SrMgNi(PO4)2 (P-1) | r²SCAN+U shifted to the HSE06 gap | refractive index at long wavelengths: 1.67 | electronic permittivity: 2.79 | refractive index at 589 nm: 1.68 | birefringence at long wavelengths: 0.025 | birefringence at 589 nm: 0.027 | Abbe number: 70
Mn2CoGe (Imm2) | r²SCAN | magnetic moment: 0.00 μB per atom; vs observed: Mn2CoGe (F-43m): saturation moment per atom 0.7475 μB (polycrystal, 5 K, SQUID)